When hexagonal diamond elemental silicon (P63/mmc, #194) is calculated with GW (G₀W₀@LDA), the calculated E_g (direct) is 1.544 eV. Measurements on Si (Fd-3m) find a smallest direct gap of 3.5 eV (298 K, at zone centre).
When HgBe3S2Se2 (Pmm2, #25) (biaxially strained by +2% in the (010) plane, cell otherwise fixed) is calculated with HSE06@PBE, the calculated E_g (direct) is 2.343 eV.
We ran HSE06 on SrPbTiSnO6 (Pmm2) and found that its calculated E_g (direct) is 4.178 eV.
When beta-trisilicon tetranitride is calculated with MS2, the calculated E_g (direct) is 4.998 eV. Measurements on Si3N4 (c (cubic), Fd-3m) find a band gap of 4.8 eV.
When strontium titanium trioxide (Pm-3m, #221) (at the lattice parameters of SrHfO3) is calculated with GW (G₀W₀@PBE), the calculated E_g (direct) is 3.265 eV. Experimentally, unstrained SrTiO3 (perovskite, Pm-3m) has a smallest direct gap of 3.75 eV (ellipsometry).
We ran r²SCAN on NaLaSn2O6 (Fm-3m, #225) (at 10 gigapascals) and found that its calculated E_g (direct) is 3.241 eV.
We ran PBE on GaAl2P3 (Cc) and found that its calculated E_g (direct) is 1.945 eV.
When scandium orthoaluminate (I4/mcm, #140) (at 8 gigapascals) is calculated with PBE, the calculated E_g (direct) is 2.730 eV.
We ran GW (G₀W₀@PBE) on α-GeSe (Pnma) and found that its calculated E_g (direct) is 1.267 eV. Experimentally, GeSe (Pnma) has a smallest direct gap of 1.21 eV (orthorhombic layered, 300 K, photoreflectance).
When WMoTe4 (P-6m2) (-3% biaxial strain in the (0001) plane) is calculated with LDA, the calculated E_g (direct) is 0.973 eV.
When B3NP2 (P3m1, #156) is calculated with GFN1-xTB (tight binding), the calculated E_g (direct) is 0.373 eV.
We ran PBEsol on Y6ScAlN8 (P2/m, #10) (remark: doubtful: the gap is so narrow that the bands may be crossed or inverted) and found that its calculated E_g (direct) is 0.114 eV.